Within GGA-PBEsol, Tm<sub>2</sub>CoIn<sub>8</sub> (P4/mmm) is found to have a density of 9.07 g/cm³, an energy above competing phases of -2 meV/atom and a states at Fermi level of 0.42 per eV per atom.
ordered Mg<sub>0.25</sub>Zn<sub>0.75</sub>Se (I-42m) (temperature: 300, grain: 1) was studied in HSE, where its lattice thermal conductivity along c at 300 K by the Boltzmann equation in HSE06 equals 12.92 W/(m K).
Within r²SCAN, Ba<sub>9</sub>In<sub>4</sub> (I4/m) is found to have a density of 4.71 g/cm³, an energy above competing phases of 14 meV/atom, a cohesive energy of 2.55 eV/atom and a states at Fermi level of 1.28 per eV per atom.
Within Boltzmann equation in r2SCAN, with Mg's mass set to 65.4, ordered Mg<sub>0.75</sub>Zn<sub>0.25</sub>S (P-43m) (temperature: 300, mass of: Mg, mass: 65.4) is found to have a share of the lattice thermal conductivity that is tunnelling between modes at 300 K by the Boltzmann equation in r2SCAN, with one element's mass changed of 1.41 %, a share of the heat-carrying phonons' scattering that is by four-phonon collisions at 300 K by the Boltzmann equation in r2SCAN, with one element's mass changed of 14.3 %, a free path beyond which half of the heat is carried at 300 K by the Boltzmann equation in r2SCAN, with one element's mass changed of 228.6 nm, a lattice thermal conductivity along a at 300 K by the Boltzmann equation in r2SCAN, with one element's mass changed of 24.49 W/(m K), a lattice thermal conductivity along b at 300 K by the Boltzmann equation in r2SCAN, with one element's mass changed of 24.49 W/(m K) and a lattice thermal conductivity along c at 300 K by the Boltzmann equation in r2SCAN, with one element's mass changed of 24.49 W/(m K).
Zr<sub>2</sub>CuSi<sub>4</sub> (Cmcm) was studied in linear response in r2SCAN, where its electron-phonon coupling λ equals 0.29.
Within Boltzmann equation in the hybrid HSE06, AgZnGaS<sub>3</sub> (Cm) is found to have a share of the lattice thermal conductivity that is tunnelling between modes at 300 K by the Boltzmann equation in HSE06 of 2.00 %, a ratio of the best direction's lattice thermal conductivity to the worst's at 300 K by the Boltzmann equation in HSE06 of 1.36, a lattice thermal conductivity in its worst direction at 300 K by the Boltzmann equation in HSE06 of 3.45 W/(m K), a mean width of the phonons, as a share of their frequency, at 300 K by the Boltzmann equation in HSE06 of 2.70 %, a mean lattice thermal conductivity at 300 K by the Boltzmann equation in HSE06 of 4.07 W/(m K) and a mean lattice thermal conductivity in HSE06 at 300 K in grains of 20 nm of 1.12 W/(m K).
In<sub>2</sub>MoO<sub>6</sub> (P4<sub>2</sub>/mnm) was studied in r²SCAN, where its density equals 6.33 g/cm³, its energy above competing phases equals 79 meV/atom and its cohesive energy equals 4.95 eV/atom.
Within r²SCAN, LaRh2Ge2 (I4/mmm) is found to have a calculated band gap of 0.00 eV.
The (010) surface of AgCd<sub>2</sub>AlS<sub>4</sub> (Pmn2<sub>1</sub>) was studied in r²SCAN, where its surface energy equals 0.41 J/m².
The (201) surface of CsNO<sub>3</sub> (Pmmn) was studied in r2SCAN+rVV10, where its surface energy equals 0.27 J/m².
Within r²SCAN, MgIn<sub>2</sub>O<sub>4</sub> (Imma) is found to have a bulk modulus of 156 GPa.
Experimentally, ZrO2 (P42/nmc) has a volume of 11.16 Å³/atom (diffraction). Within r²SCAN, tetragonal ZrO<sub>2</sub> is found to have a volume of 11.3 Å³ per atom.
Within Boltzmann equation in r2SCAN+rVV10, Bi<sub>2</sub>Se<sub>2</sub>S (Pnma) is found to have a share of the lattice thermal conductivity that is tunnelling between modes at 300 K by the Boltzmann equation in r2SCAN of 16.42 %, a mean width of the phonons, as a share of their frequency, at 300 K by the Boltzmann equation in r2SCAN of 3.85 % and a mean lattice thermal conductivity at 300 K by the Boltzmann equation in r2SCAN of 0.99 W/(m K).
Within r2SCAN+rVV10, the (001) surface of TlAsO<sub>4</sub> (I4<sub>1</sub>/a) is found to have a surface energy of 0.75 J/m².
ScTi<sub>3</sub>N<sub>4</sub> (R-3m) (spin-orbit: if heavy) was studied in r2SCAN with the coupling to phonons, where its Sommerfeld coefficient γ in r2SCAN, with any correction for spin-orbit coupling equals 10.13 mJ/(mol K²).
Within r²SCAN, Sr<sub>5</sub>Ga<sub>6</sub>O<sub>14</sub> (P2<sub>1</sub>/c) is found to have a free path beyond which half of the heat is carried at 300 K by the Boltzmann equation in r2SCAN of 10.3 nm, a share of the heat-carrying phonons' scattering that is by four-phonon collisions at 300 K by the Boltzmann equation in r2SCAN of 13.2 % and a lattice thermal conductivity in its best direction at 300 K by the Boltzmann equation in r2SCAN of 1.66 W/(m K).
Within HSE, LaSbO<sub>4</sub> (Pbcn) is found to have a magnetic moment of 0.00 μB per atom.
Sr<sub>2</sub>Zn<sub>3</sub>Ge (Cm) was studied in r²SCAN, where its spin polarisation of the current, negative for the minority spin equals 0.00 %, its lowest plasma frequency of any direction equals 2.71 eV, its highest plasma frequency of any direction equals 3.93 eV, its resistivity times mean free path equals 23.0 10⁻¹⁶ Ω m², its resistivity times mean free path, along the best axis equals 18.4 10⁻¹⁶ Ω m² and its resistivity times mean free path, along the worst axis equals 33.7 10⁻¹⁶ Ω m².
Within r²SCAN, the (310) surface of Sc<sub>5</sub>CS<sub>4</sub> (I4/m) is found to have a surface energy of 0.80 J/m².
Within G₀W₀@r2SCAN (with r2SCAN's spin-orbit coupling added), Sn3GeO8 (P3221) is found to have a calculated least direct gap by G0W0 with spin-orbit coupling of 4.56 eV and a calculated excess of the least direct gap over the band gap by G0W0 with spin-orbit coupling of 0.00 eV.
Within G₀W₀@r2SCAN, AuAl (P21/m) (start: r²SCAN) is found to have a lifetime of electrons at 2 eV by G0W0 of 20.5 fs, an inelastic mean free path of electrons at 2 eV by G0W0 of 20.1 nm, a lifetime of holes at 2 eV by G0W0 of 13.6 fs, an inelastic mean free path of holes at 2 eV by G0W0 of 13.6 nm and an inelastic mean free path of electrons at 5 eV by G0W0 of 3.7 nm.
Within r2SCAN+rVV10, for one domain at 0 K, CaTe (F-43m) is found to have a size of the longitudinal piezoelectric coefficient d along c of 0.0 pC/N.
Within HSE, Na<sub>6</sub>CdCl<sub>8</sub> (Fm-3m) is found to have a calculated least direct gap of 5.58 eV, a calculated band gap with spin-orbit coupling of 5.58 eV, a density of 2.45 g/cm³ and an energy above competing phases of -9 meV/atom.
CsZnGaF<sub>6</sub> (Imma) was studied in r2SCAN0, where its electronic permittivity equals 2.12, its lowest optical vibration at Γ equals 40 cm⁻¹ and its highest vibration at Γ, with the longitudinal shift equals 621 cm⁻¹.